First-principles data

Within PBE, Hf3ZrN2 (Amm2) is found to have a lattice parameter a of 3.273 Å, a cell parameter along the b axis of 7.568 Å, a cell length c of 7.621 Å, a crystal density of 11.52 g/cm^3 and a mean nearest-neighbour (NN) spacing of 2.243 Å. Within LDA, F₆NaP (#148) is found to have an elastic tensor component C33 of 71.28 GPa, an elastic tensor component C44 of 26.60 GPa, a Hill-averaged Poisson ratio of 0.321, a polycrystalline longitudinal elastic wave velocity vl of 4.618 km s⁻¹, a transverse wave speed cT in a polycrystalline solid of 2.369 km s⁻¹ and a Debye characteristic temperature from elastic data of 359.9 K. When Re3B (Cmcm) is measured, a = 2.89, b = 9.313, c = 7.258 Å (diffraction, on the paper's own axes). When unstrained Re3B (orthorhombic, Cmcm) is measured, the density is 19.36 g/cm³ (theoretical density from lattice). Within PBE, Re3B (Cmcm) (+2% uniaxial strain along [010]) is found to have a lattice parameter a of 2.887 Å, a cell parameter along the b axis of 9.583 Å, a cell length c of 7.290 Å, a crystal density of 18.75 g/cm^3, a mean nearest-neighbour (NN) spacing of 2.247 Å and a minimum first-shell distance around Re of 2.233 Å. Within PBE, a sheet of MoReS4 (+1% uniaxial strain in its plane, at right angles to a shortest lattice vector, other dimensions held) is found to have a mean nearest-neighbour (NN) spacing of 2.399 Å, a thickness between the outermost atoms of 3.247 Å, a minimum first-shell distance around S of 2.385 Å and a distance from sulfur to the furthest atom in its first coordination sphere of 2.474 Å.